Computed values

Calculations on a sheet of Bi2Te2Se [R-3m] (3 layers) with LDA yield a valence band maximum below the vacuum level of 5.28 eV. With r2SCAN, we obtain for the (001) surface plane of orthorhombic cadmium antimonide (CdSb) [Pbca] (film thickness 4.4 Å) a conduction band minimum below the vacuum level of 3.43 eV. With PBEsol, we obtain for rhombohedral GaInS3 [R32] a cell length a of 6.369 Å and a c lattice constant of 17.05 Å. In the lab, GeS (Pnma) shows an electron affinity of 4.11 eV (photoemission ionisation energy minus band gap). With PBE, we obtain for a two-dimensional structure of alpha-germanium monosulfide (2L) a conduction band minimum below the vacuum level of 3.42 eV. Calculations on rhombohedral RuSc [R-3m] with PBEsol yield an electronic density of states near the Fermi level (within about 0.4 eV) of 0.901 states/eV per atom. With PBE, we obtain for neutral Vac_N (site 3 of 4) in trigonal MoWN2 [P3m1] (pure-element reservoirs, 32-atom supercell) an E_f of 1.09 eV. With PET-OMat-S (machine-learned potential), we obtain for neutral Ga_Al in rhombohedral AlGaP2 [R3m] (pure-element reservoirs, 28-atom supercell) an E_f of 0.17 eV. With r2SCAN, we obtain for Zr_Hf in tetragonal Hf2Ge [I4/mcm] (25% Zr-doped) an electronic density of states near the Fermi level (within about 0.4 eV) of 0.398 states/eV per atom. Calculations on rhombohedral AgMg [R-3m] with PBEsol yield a cell length a of 3.013 Å and a c lattice constant of 13.80 Å. With r2SCAN, we obtain for the (010) surface of Pt3TeSSe4 [Cm] (5.7 Å film) (remark: doubtful: it includes the strain energy of another functional's geometry) a surface formation energy of 0.92 J/m2. Calculations on a (110) slab of lead selenide (PbSe) (approx. thickness 15 Å, Cd instead of the outermost Pb) with LDA (remark: doubtful: the gap is so narrow that the bands may be crossed or inverted) yield a calculated lowest direct bandgap of 0.440 eV. Calculations on Zr2NC [R-3m] with PBEsol yield an electronic density of states near the Fermi level (within about 0.2 eV) of 0.251 states/eV per atom and a ⟨vF⟩ of 8.159 10⁵ m/s.